Calculations on an atomically thin sheet of SnGePCl (ε_biax = +2.25% in plane) with HSE03 yield an ionisation energy of 5.79 eV.
Calculations on barium hydride chloride in P6₃/mmc, No. 194 with PET-OMAD-S (machine-learned potential) yield a cell volume per atom of 22.5 Å³ per atom. As measured, BaHCl (P4/nmm) has a volume of 23.32 Å³/atom (diffraction).
Calculations on Mg₂GeSiN₄ in Pc, No. 7 with PBEsol+D3(BJ) (remark: doubtful: it includes the strain energy of another functional's geometry) yield a ΔH_f of -1.04 eV atom⁻¹.
With vdW-DF-C09, we obtain for cadmium zinc oxide (CdZn₂O₃) in Cm, No. 8 a cell volume per atom of 13.2 Å³ per atom.